When Gd2InPd6 [P-3m1, no. 164] is calculated with PBEsol, the V/N is 18.5 Å³ per atom.

When Co4CuZr [F-43m, no. 216] (parallel (FM) spin order) is calculated with BLYP, the V/N is 13.3 Å³ per atom.

We ran rMS-RPBEl on Cd3Ga2Sr [P6/mmm, no. 191] and found that its V/N is 24.0 Å³ per atom.

We ran r2SCAN on NiSi4TiW2 [Pm, no. 6] (+2.4% [010] uniaxial strain) and found that its V/N is 13.7 Å³ per atom.

We ran SCAN+rVV10 on PdPt7Sn [Imm2, no. 44] and found that its V/N is 15.1 Å³ per atom.

We ran PBEsol on AlRuSe6Sr2 [Fm-3m, no. 225] and found that its V/N is 23.9 Å³ per atom.

When Pd8Sn3 [C2/m, no. 12] is calculated with PBEsol, the V/N is 15.9 Å³ per atom.

We ran LDA on antiperovskite HLi3Se and found that its V/N is 11.3 Å³ per atom.

We ran AM05 on alpha-AuTi (+1.5% (110) biaxial strain) and found that its V/N is 16.7 Å³ per atom. In the lab, unstrained AuTi (Pm-3m) shows a volume of 17.23 Å³/atom (diffraction).

When Ag3PdSc4 [P4/mmm, no. 123] is calculated with MS-B86bl, the V/N is 19.6 Å³ per atom.

We ran r2SCAN on As3LiO8 [C2/m, no. 12] (+1.5% (001) biaxial strain) and found that its V/N is 11.8 Å³ per atom.

When B3N2As [R32] (-2.25% biaxial strain in the (0001) plane) is calculated with GFN1-xTB (tight binding) (remark: doubtful: it relaxed to a cell whose proportions differ from the given one's by over 8%), the V/N is 11.7 Å³ per atom.